First-principles data

NbO$_4$Y [P2$_1$/c, monoclinic]
functional: DFT (PBE)
unit cell dimension a: 5.877 Å
lattice parameter b: 5.000 Å
lattice parameter c: 5.826 Å
mass density: 5.099 g/cm3
mean nearest-neighbor separation: 2.020 Å
cell angle beta (conventional cell): 110.8 deg
measured: NbO4Y (C2/c): density = 5.52 g/cm³

ordered MnSe$_{0.5}$Te$_{0.5}$ [P$\bar{6}$m2, hexagonal], -1% biaxial strain in the (11-20) plane
functional: BLYP
remark: doubtful
D(E) averaged from about 0.2 eV below to about 0.2 eV above E$_F$: 0.126 states/eV per atom

stannite CuInSe$_4$Zn$_2$, at 0.5 GPa
functional: DFT (PBE)
remark: doubtful: the gap is so narrow that the bands may be inverted
m$_h$* (harmonic average over directions): 0.087 m₀

cubic KCdF3 [Pm-3m]
functional: DFT (PBEsol)
average electron effective mass: 0.44 m₀

ReS2Se6W3 [No. 6]
functional: PBE+D3(BJ)
mass density: 9.187 g/cm3
mean nearest-neighbor separation: 2.481 Å
unit cell dimension a: 5.624 Å
lattice parameter b: 3.244 Å
lattice parameter c: 12.64 Å
cell angle beta (conventional cell): 90.16 deg

S$_2$W [P6$_3$/mmc, hexagonal], +2% biaxial strain in the (0001) plane, other dimensions held
functional: HSE06 hybrid DFT
theoretical band-gap energy: 1.29 eV
measured: S2W (layered van der Waals crystal, P63/mmc): band gap = 1.4 eV (300 K, ionic liquid-gated ambipolar transistor transfer curves)

Hf$_2$N$_5$Nb$_2$Ti [Immm, orthorhombic]
functional: DFT (PBE)
atomic volume: 10.9 Å³ per atom

NbSSe$_3$W [P3m1, trigonal], +1% biaxial strain in the (0001) plane
functional: r²SCAN+rVV10
D(E) averaged from about 0.2 eV below to about 0.2 eV above E$_F$: 0.436 states/eV per atom